{"formula": "SrZn2Sb2", "sg": "P-3m1", "experiment": "volume 27.06 Å³/atom (diffraction)", "xc": "GGA-PBEsol", "volume [A^3/atom]": 26.5}
{"formula": "Ge2S3Se", "sg": "Pm", "case": "on the lattice of Hf2S3Se", "xc": "HSE06+D3(BJ)", "calculated energy gap [eV]": 1.09}
{"formula": "In6AlAs2Sb5", "sg": "Cm", "xc": "SevenNet-0 (machine-learned potential)", "formation energy [eV per atom]": -0.16}
{"formula": "Pt2Mo-type VNi2", "sg": "Immm", "experiment": "volume 11.57 Å³/atom (diffraction)", "xc": "WC", "volume [A^3/atom]": 11.0}